DFT results

At the PBE level, B$_{2}$FeTa$_{2}$ in P4/mbm shows a bulk modulus B$_{0}$ of 265 GPa.
At the PBE level, L21 Cu$_{2}$InY shows a G of 37 GPa and a Young's modulus E of 97 GPa.
According to r2SCAN+U, CrKO$_{6}$Zr$_{2}$ in P2/m has a calculated bandgap energy of 3.04 eV.
According to r²SCAN, Au$_{3}$Mn$_{4}$Pt$_{9}$ in Pm-3m has a calculated bandgap energy of 0.00 eV.
According to HSEsol, Br$_{5}$RbSn$_{2}$ in I4/mcm has a calculated bandgap energy of 2.96 eV. In the lab, it shows a band gap of 3.08 eV (powder, diffuse reflectance).
According to HSEsol, Ba2LuO3F in P4/nmm has a calculated bandgap energy of 4.86 eV.
According to PBE, AsIrTh in F-43m has a formation energy per atom of -0.86 eV atom⁻¹.
At the r²SCAN level, Au$_{6}$Ga$_{3}$Rh$_{2}$ in I4/mmm shows a total magnetic moment per atom of 0.00 μB per atom.